Al5As4Sb (space group R3m), +1.6% [0001] uniaxial strain, lateral dimensions fixed by PET-OMat-S (machine-learned potential) => elastic strain energy 2.555 meV/atom, uniaxial stress σ (positive in tension) 2.020 GPa
In3Sb (space group Pmm2) by DFT (LDA) => volume per atom 25.6 Å³ per atom
InGa2AlAs4 (space group Cm), +1.5% uniaxial deformation along [001] by DFT (LDA) => maximum first-shell bond length around arsenic 2.604 Å, average strain perpendicular to the loading direction -0.378 %
CsKSn2Br6 (space group P4/mmm) by SevenNet-l3i5 (machine-learned potential) => B_0 19 GPa
In3PAs2 (space group P3m1) by GFN1-xTB (tight binding) => Hill-averaged shear modulus G_H 16.56 GPa, Hill-averaged Young's modulus 45.34 GPa, single-crystal elastic constant C11 83.15 GPa, single-crystal elastic constant C12 46.42 GPa, single-crystal elastic constant C13 41.91 GPa, single-crystal elastic constant C33 90.68 GPa
ZnCd2WN4 (space group Pc), (001)-plane biaxial strain: +1.5% by WC => average electron effective mass 0.74 m_0
TiMoC (space group R3m) by WC => N(E) within ~0.2 eV of E_F 0.729 states/eV per atom, average electron speed at the Fermi level 2.630 10⁵ m/s
InGa3P4 (space group Cm), (100) biaxial strain, ε_∥ = +3.6%, ε_⊥ = 0 by DFT (LDA) => average electron effective mass 0.07 m_0
Mn2CoNiAs2 (space group R3m), P = 6 GPa by SevenNet-0 (machine-learned potential) => volume per atom 13.5 Å³ per atom
GaB4N5 (space group R3m), (10-10)-plane biaxial strain: +2% by DFT (r2SCAN) => volume per atom 7.2 Å³ per atom
Ag2SiF6 (space group Fm-3m) by DFT-PBEsol => average electron effective mass 0.47 m_0
colquiriite-type LiCaFeF6 by PBE+U => highest spin magnetic moment among all atomic sites 4.430 μB
K2AgGaF6 (space group Fm-3m) by SCAN (remark: doubtful: it includes the strain energy of another functional's geometry) => formation enthalpy -2.66 eV atom⁻¹
InGaS2 (space group P-6m2) by HSE06@PBE => calculated E_g (direct) 1.766 eV
Mo3Ni2P (space group Fd-3m) by DFT-PBE => highest spin magnetic moment among all atomic sites 0.000 μB
HfMoC2 (space group P4/mmm) by DFT-PBEsol => Θ_D (elastic) 621.7 K
InGaTe2, two-dimensional structure by DFT (LDA) => calculated energy band gap 1.35 eV
ScInO3 (space group Cm) by DFT-PBE => orientationally averaged effective hole mass (harmonic average) 3.286 m_0
InBNAs (space group P3m1) by DFT-PBEsol => volume per atom 14.8 Å³ per atom
Sn3N4 (space group P31c) by PBE+D3(BJ) (remark: doubtful: it includes the strain energy of another functional's geometry) => formation enthalpy 0.34 eV atom⁻¹
rhombohedral Ba2BiTaO6, (0001)-plane biaxial strain: -0.8% by DFT (r2SCAN) (remark: doubtful) => orientationally averaged effective hole mass (harmonic average) 0.399 m_0
Au2Cu (space group P-3m1), +0.75% biaxial strain in the (0001) plane by DFT-PBE => volume per atom 16.3 Å³ per atom
C15 NbCr2, (111) biaxial strain, ε_∥ = +2%, ε_⊥ = 0 by revPBE => N(E) within ~0.2 eV of E_F 1.137 states/eV per atom
WMoSe4 (space group Pmma), (100)-plane biaxial strain: +1% by GFN1-xTB (tight binding) => volume per atom 19.7 Å³ per atom
InAs2AlN4 (space group P-4m2) by PET-OMat-S (machine-learned potential) => formation enthalpy 0.26 eV atom⁻¹
Mn3CoNi4 (space group Cmmm), (001)-plane biaxial strain: -0.8% by DFT-PBE => highest spin magnetic moment among all atomic sites 3.401 μB, elastic strain energy 1.539 meV/atom, mean biaxial stress (tension positive) -2.363 GPa
Ta10Ge3Si3 (space group Fmm2) by MACE-MPA-0 (machine-learned potential) => volume per atom 16.2 Å³ per atom
ScAlO3 (space group R3c), +1% uniaxial deformation along [1-100] by SCAN => orientationally averaged effective hole mass (harmonic average) 1.085 m_0
ZnAl2O4 spinel by rigid-ion Morse (force field) => volume per atom 9.3 Å³ per atom; vs lab value: volume 9.44 Å³/atom (diffraction)
Sn3Zn5Se7Te (space group Pm) by PBE0@PBE => calculated energy band gap 2.53 eV
CdZnSe2 (space group P3m1), +1.5% [0001] uniaxial strain, lateral dimensions fixed by PBE+D3(BJ) => average electron effective mass 0.07 m_0
InGaSe3 (space group P6_3/mmc), at the lattice parameters of InGaS3 by DFT-PBE => average nearest-neighbour interatomic distance 2.475 Å, mean radius of the first coordination shell around the selenium site 2.564 Å